[HSE] BaB2VO6 (R-3), Zn-on-B substitution, sublattice concentration 1/8 (remark: doubtful: it includes the strain energy of another functional's geometry): substitution energy = 5.01 eV
[AM05] SrGaSi (I41md), neutral Ga vacancy, relative to the pure elements, supercell of 30 atoms (remark: doubtful: it includes the strain energy of another functional's geometry): defect formation energy = 1.17 eV
[r²SCAN] Cu6CrO8 (Fm-3m), neutral H interstitial, relative to the pure elements, supercell of 30 atoms (remark: doubtful: it includes the strain energy of another functional's geometry): defect formation energy = -0.08 eV
[TASK] CuGeNO (Pmc21), (010) facet, 13.5-Å-thick slab: electron affinity = 3.87 eV
[GGA-PBEsol] Ba2SnBi2 (P4/mbm), (100) facet, 21.0-Å-thick slab: work function = 3.05 eV
[SevenNet-l3i5 (machine-learned potential)] BaFe2Se4 (I4/m), (101) surface, 12.9 Å film (remark: not the ground state): surface energy = 0.36 J/m2
[PBEsol+DMFT] Sr2Ca2FePtO8 (Amm2): largest lasting moment of a d shell in the paramagnet = 3.745 μB, largest instantaneous moment of a d shell = 3.888 μB
[HSE] Ag2ZnSiO4 (Pc), Re-on-Zn substitution, sublattice concentration 1/4 (remark: doubtful: two programs disagree under PBEsol): substitution energy = 3.86 eV
[r²SCAN+rVV10+SOC] Zr3Mo3N4 (R32), vanadium-on-Zr substitution, sublattice concentration 1/12: density of states within about 0.4 eV of the Fermi level = 0.509 states/eV per atom
[GGA-PBEsol] K2ZrTaO6 (Fm-3m), neutral K vacancy, 30-atom cell: density of states within about 0.4 eV of the Fermi level = 0.572 states/eV per atom
[vdW-DF-cx] BaMg6Ag2 (P4/mmm) (remark: doubtful: it includes the strain energy of another functional's geometry): energy of formation = -0.12 eV/atom
[GGA-PBEsol] B19 TiPd: lattice constant a = 4.525 Å, lattice constant b = 2.759 Å, lattice constant c = 4.837 Å, density = 8.485 g/cm³, mean distance to the nearest neighbour = 2.705 Å, shortest distance between two atoms = 2.705 Å; vs expt.: a = 4.56 Å (powder, X-ray diffraction, on the paper's own axes)
[PET-OMat-S (machine-learned potential)] MgScCo4B4 (P4/mmm), neutral Sc vacancy, relative to the pure elements, supercell of 40 atoms: defect formation energy = 4.49 eV
[HSE06+D3] HgSe (Pnma): theoretical band gap = 0.87 eV; vs expt.: HgSe (F-43m): band gap 0.0 eV (zero-gap material)
[OFR2] skutterudite RhP3, Ag-on-Rh substitution, sublattice concentration 1/8: density of states within about 0.4 eV of the Fermi level = 0.184 states/eV per atom
[r²SCAN] ThAsS (P4/nmm), (101) surface, 14.3 Å film: work function = 3.84 eV
[HSE] ordered PbS0.75Se0.25 (P21/m): volume = 27.3 Å³/atom
[r²SCAN] Nb2Si3C5 (P3m1), Ge-on-C substitution (site 3 of 5), sublattice concentration 1/20: density of states within about 0.4 eV of the Fermi level = 0.321 states/eV per atom
[r²SCAN] Rh3Zn (I4/mmm), Li substituting for Zn, 1 in 8: density of states within about 0.4 eV of the Fermi level = 0.835 states/eV per atom
[r²SCAN] AgAlTe2, slab cut parallel to the (010) plane, film thickness ~9 Å, {110}-oriented with respect to the parent cubic axes, S in place of the outermost Te: theoretical band gap = 1.82 eV
[r²SCAN+D3(BJ)] HfPtSe3Te (Cm), two-dimensional (2D) nanosheet, 2 ML (remark: doubtful): work function = 4.76 eV
[HISS] Ra2YMoO6 (Fm-3m), (110) facet, 6.0-Å-thick slab: density of states within about 0.2 eV of the Fermi level = 0.533 states/eV per atom
[HSE06+D3(BJ)] Zr3Se2Te4 (P-3m1), neutral Zr vacancy (next to 6 Se), 36-atom cell: density of states within about 0.4 eV of the Fermi level = 0.319 states/eV per atom
[GGA-PBEsol] ordered Ge0.5Si0.5O2 (P21/c): hole mass (harmonic mean over directions) = 1.281 m_e
[r²SCAN] NiPd2Tl (P4/mmm): lattice constant a = 4.013 Å, lattice constant c = 3.886 Å, density = 12.62 g/cm³, mean distance to the nearest neighbour = 2.793 Å, mean distance from Ni to its 12 nearest neighbours = 2.808 Å
[SCAN+rVV10] Hf2PdCu (P4/mmm), (110) facet, 9.2-Å-thick slab: work function = 4.17 eV
[LDA] CsLi2BiBr6 (R-3) (remark: doubtful: it includes the strain energy of another functional's geometry): energy of formation = -1.53 eV/atom
[r²SCAN] NaLiZnTe2 (P3m1), (11-20) facet, 13.3-Å-thick slab: surface energy = 0.28 J/m2
[GGA-PBEsol] Sr3InAlSi2 (Imm2), (010) surface, 4.8 Å film: surface energy = 0.77 J/m2
[GGA-PBEsol] ZnWN2 (P63/mmc): shear modulus (Hill average) = 117.9 GPa, Young's modulus (Hill average) = 311.0 GPa, elastic constant C11 = 572.1 GPa, elastic constant C12 = 206.9 GPa, elastic constant C13 = 138.0 GPa
[r²SCAN+rVV10] GeTe (P3m1), sheet, 2 layers (remark: doubtful): ionization energy = 5.08 eV
[HSE] TaSn2 (P6222), (11-20) facet, 3.6-Å-thick slab: work function = 4.26 eV